Simulation summary

According to r2SCAN+rVV10, a nanosheet of YVS₆ (isotropic in-plane strain of +2.4%) (remark: doubtful: the average over energy may be far from the value at the Fermi level itself, and can even change the other way) has a near-Fermi-level density of states (DOS, window half-width ≈ 0.2 eV) of 0.264 states/eV per atom. According to PET-OMat-S (machine-learned potential), Pb₂FeNbO₆ (space group P4/mmm) (ε_[001] = -0.8%, uniaxial) has an E_strain of 0.529 meV per atom and a σ (uniaxial, tension positive) of -1.546 GPa. As measured, unstrained NiTe (NiAs type, P63/mmc) has a = 3.97, c = 5.36 Å and a density of 8.5 g/cm³ (X-ray density, X-ray powder diffraction). At the GGA-PBEsol level, NiAs-type NiTe (space group P63/mmc) (-3% uniaxial strain along [0001]) shows a lattice constant a of 4.008 Å, a c lattice constant of 5.025 Å, a crystallographic density D_x of 8.850 g cm⁻³, an average nearest-neighbor distance of 2.573 Å, a shortest Te–neighbor distance in the first coordination shell of 2.633 Å and a maximum distance from Te to its first-shell neighbors of 2.633 Å. At the r²SCAN level, CSi₇ (space group Cm) shows an average volume per atom of 17.3 A^3/atom. When unstrained SnS (herzenbergite, Pnma) is measured, the density is 5.2 g/cm³ (from X-ray cell). According to GGA-PBEsol, beta-SnS (space group Cmcm) (-1% biaxial strain in the (100) plane) has a lattice constant a of 4.063 Å, a cell parameter along the b axis of 11.17 Å, a c lattice constant of 3.995 Å, a crystallographic density D_x of 5.525 g cm⁻³, an average nearest-neighbor distance of 2.586 Å and a shortest Sn–neighbor distance in the first coordination shell of 2.586 Å. Experimentally, unstrained LaScO3 (Pnma) has a band gap of 6.0 eV (onset of optical conductivity). At the GGA-PBEsol level, LaScO₃ (lanthanum scandium oxide) (space group Pm3̄m) (using the LaFeO₃ cell parameters) shows a computed smallest valence-to-conduction band gap at the same k-point of 2.689 eV. According to GGA-PBE, InGaAlP3 (space group P3m1) has a formation enthalpy of -0.41 eV per atom. According to GGA-PBE, GeSi3O8 (space group P2/m) (+2% biaxial strain in the (001) plane) has an electron band mass of 0.40 m0. According to DFT-LDA, ordered Hf₀.₂₅Ti₀.₇₅Si (space group Pmn2₁) (-1% (001) biaxial strain) has an E_strain of 3.519 meV per atom and a mean biaxial stress (tension positive) of -3.652 GPa. At the GGA-PBE level, MgCrZn₄ (space group P6₃mc) shows a maximum local spin moment of 3.530 μB. At the PBE+U level, CuSn₃O₄ (space group P4mm) (external pressure of 3 GPa) shows a near-Fermi-level density of states (DOS, window half-width ≈ 0.2 eV) of 0.053 states/eV per atom, a spin polarization around the Fermi energy of -42.55 % and a maximum local spin moment of 0.639 μB. According to GGA-PBEsol, KMgNiO6I (space group P312) (+3.6% biaxial strain in the (0001) plane, other dimensions held) has a maximum local spin moment of 1.523 μB, an E_strain of 27.60 meV per atom and a mean biaxial stress (tension positive) of 7.893 GPa. According to GGA-PBEsol, AlAgCu (space group Imma) (using the MgAgCu cell parameters) has a near-Fermi-level density of states (DOS, window half-width ≈ 0.2 eV) of 0.295 states/eV per atom. According to GLLB-SC, Cd5S2Se2Te (space group Imm2) (remark: doubtful) has a reciprocal of the direction-averaged inverse hole effective mass of 0.295 m0. In experiments on Mg (P63/mmc), the volume is 23.79 Å³/atom (diffraction). According to MACE-MPA-0 (machine-learned potential), hcp magnesium metal has an average volume per atom of 22.8 A^3/atom. According to Stillinger-Weber (force field), CdZn4Se5 (space group I-4m2) (+2.25% shear strain between [110] and [001]) has an E_strain of 1.139 meV per atom and a shear stress τ of 0.712 GPa.